At the DFT-r2SCAN level, AgSbSe2 (Fd-3m) shows a formation energy of -0.21 eV/atom. When AgSbSe2 (Fm-3m) is measured, the formation enthalpy is -91 kJ/mol (298 K, EMF).

According to DFT-HSE06, LiCa2Ta3O10 (I-4m2, #119) has a formation energy of -2.97 eV/atom.

According to DFT-r2SCAN, TbCuTe2 (P3m1, #156) has a formation energy of -1.06 eV/atom.

According to r2SCAN+rVV10, Sr2MgAs2 (Cmc21) has a formation energy of -1.28 eV/atom.

At the DFT-r2SCAN level, OsPd6Pt9P2 (C2/m, #12) shows a formation energy of -0.17 eV/atom.

At the r2SCAN+rVV10 level, LiCu2B (Cmcm, #63) shows a formation energy of 0.08 eV/atom.

According to DFT-PBEsol, CaGaGe (P63/mmc) has a formation energy of -0.57 eV/atom.

According to r2SCAN+rVV10, BiTh2N2 (I4/mmm) has a formation energy of -1.75 eV/atom.

At the r2SCAN+rVV10 level, RbCu2RhBr6 (P-31m, #162) shows a formation energy of -0.68 eV/atom.

At the r2SCAN+rVV10 level, Sr2PbO3 (Imm2) shows a formation energy of -2.41 eV/atom.

At the DFT-HSE06 level, Sr2PbO4 (I4/mmm, #139) shows a formation energy of -1.97 eV/atom. Experiment gives Sr2PbO4 (Pbam) a formation enthalpy of -1565 kJ/mol (powder, 298.15 K, isoperibol solution calorimetry in 6M HCl).

At the r2SCAN+rVV10 level, SrMg2N2 (P6_3/mmc, #194) shows a formation energy of -0.90 eV/atom.

According to DFT-r2SCAN, Li3Zn (R-3m, #166) has a formation energy of -0.09 eV/atom.

According to r2SCAN+D4, BiSbI2 (C2/m) has a formation energy of -0.32 eV/atom.

At the r2SCAN+rVV10 level, BaSn2SeI4 (I4/mcm, #140) shows a formation energy of -1.03 eV/atom.

According to r2SCAN+rVV10, K2CuGaP2 (Pmma, #51) has a formation energy of -0.50 eV/atom.